Computed values

InS (indium monosulfide) (Pnnm) / optB88-vdW / calculated band gap 0.77 eV [measured: band gap 1.9 eV (single crystal, 300 K, optical measurements)]
AgGaO2 (I-42d) / GGA-PBEsol (remark: doubtful: the cell is unstable against strain in DFT) / elastic constant C11 125.2 GPa / elastic constant C12 145.2 GPa / elastic constant C13 104.6 GPa / elastic constant C33 113.8 GPa / elastic constant C44 -26.47 GPa
GaNi$_{2}$Ca (R-3m) / GGA-PBEsol (remark: without LO-TO splitting) / highest zone-center phonon frequency 277 cm⁻¹
Ni$_{2}$IrPtSi$_{2}$ (P3m1) / r²SCAN / density of states within about 0.2 eV of the Fermi level 0.324 states/eV per atom / Drude plasma energy (mean over directions) 4.427 eV / Drude plasma energy (in the basal plane) 4.538 eV / Drude plasma energy (along c) 4.196 eV / resistivity times mean free path, ρλ (mean over directions) 15.62 10⁻¹⁶ Ω m² / resistivity times mean free path, ρλ (in the basal plane) 15.61 10⁻¹⁶ Ω m²
InLuB$_{2}$O$_{6}$ (R-3) / GGA-PBEsol / bulk modulus 160 GPa
LiSrSb (P-6m2) / optB88-vdW / calculated smallest direct gap 1.087 eV
Na$_{3}$HF$_{2}$ (Immm) / r²SCAN+D3(BJ) / mean electron effective mass 0.71 electron masses
NiPt$_{2}$Mo (P4/mmm) / GGA-PBEsol / density of states within about 0.2 eV of the Fermi level 1.298 states/eV per atom / mean Fermi velocity 2.745 10⁵ m/s / spin polarisation near the Fermi level 10.62 % / shear modulus (Hill average) 102.9 GPa / Young's modulus (Hill average) 273.6 GPa / elastic constant C11 366.1 GPa
CrB-type scandium monosilicide / LDA / volume 17.2 Å³ per atom
ErNaO$_{2}$ (I4$_{1}$/amd) / HISS / largest spin moment on one atom 2.973 μB
Tl$_{2}$MgCaBr$_{5}$Cl (P1) / evGW@r²SCAN / calculated band gap 6.33 eV
Be2Pb2P3Sb (C2) / PET-OMat-S (machine-learned potential) / bulk modulus 58 GPa
ordered Ge$_{0.2}$Si$_{0.8}$C (P3m1) / PET-MAD-S 1.6 (machine-learned potential) / volume 10.7 Å³ per atom
ZrSnCl$_{6}$ (R-3) / GGA-PBEsol / volume 26.9 Å³ per atom
CBrN (Pmmn), at 2 GPa / HSE06+D3 / lowest optical phonon at the zone centre (negative if imaginary) 63.04 cm⁻¹
ordered Sr$_{0.5}$Ca$_{0.5}$SnTe$_{0.5}$S$_{1.5}$ (Pm) / rev-vdW-DF2 / formation energy -1.25 eV per atom
CuSr$_{2}$I$_{6}$ (C2/m) / r²SCAN+rVV10 / mean distance from the Cu site to its 6 nearest neighbours 2.886 Å
Cd$_{2}$Zn (Fm-3m), in the ZnSn$_{2}$ lattice / r²SCAN (remark: doubtful) / density of states within about 0.2 eV of the Fermi level 0.380 states/eV per atom / mean Fermi velocity 12.14 10⁵ m/s
Ti$_{5}$Te (Cmmm), at 4 GPa / WC / density of states within about 0.2 eV of the Fermi level 1.295 states/eV per atom
VCa$_{3}$O$_{4}$ (Cmmm) / PET-OMat-S (machine-learned potential) (remark: not the ground state) / bulk modulus 113 GPa
AlPt (Pnma) / rMS-RPBEl / density of states within about 0.4 eV of the Fermi level 0.302 states/eV per atom
ScLi$_{2}$BS$_{4}$ (I-4) / GGA-PBEsol / volume 18.6 Å³ per atom
Ga$_{4}$N$_{2}$PAs (P-42m) / vdW-DF3-opt2 / volume 16.2 Å³ per atom
MgCd2F6 (P-31m), on the lattice of MgZn2F6 / r²SCAN / lowest optical phonon at the zone centre (negative if imaginary) -99.50 cm⁻¹ / mean electronic relative permittivity 2.408 / long-wavelength refractive index (mean over directions) 1.552 / birefringence (extraordinary less ordinary index) -0.034
In$_{3}$Sc$_{4}$N$_{7}$ (Immm) / r²SCAN / mean electron effective mass 0.51 electron masses
Al$_{2}$Ga$_{3}$Y (P-3m1) / r²SCAN / volume 18.5 Å³ per atom
PdNi2Ga (P4/mmm), -0.8% biaxial strain in the (110) plane / GGA-PBEsol / density of states within about 0.2 eV of the Fermi level 0.910 states/eV per atom / mean Fermi velocity 2.579 10⁵ m/s / spin polarisation near the Fermi level -39.39 % / largest spin moment on one atom 0.333 μB / energy relative to the unstrained cell 1.725 meV/atom / mean in-plane stress, positive in tension -2.755 GPa
Mg2Ti4CN (P-3m1) / HSE12s / calculated band gap 0.00 eV
Ir$_{2}$BaSb$_{2}$ (I4/mmm) / rVV10 / lowest optical phonon at the zone centre (negative if imaginary) 67.65 cm⁻¹
ordered In$_{0.4}$Ga$_{0.6}$N (Imm2) / PET-MAD-S 1.6 (machine-learned potential) / elastic Debye temperature 501.5 K
Mg$_{2}$AsCl (P4/mmm) / HSE06 / calculated smallest direct gap 0.711 eV
CoCaKH$_{6}$ (F-43m) / HSE06 / calculated band gap 4.37 eV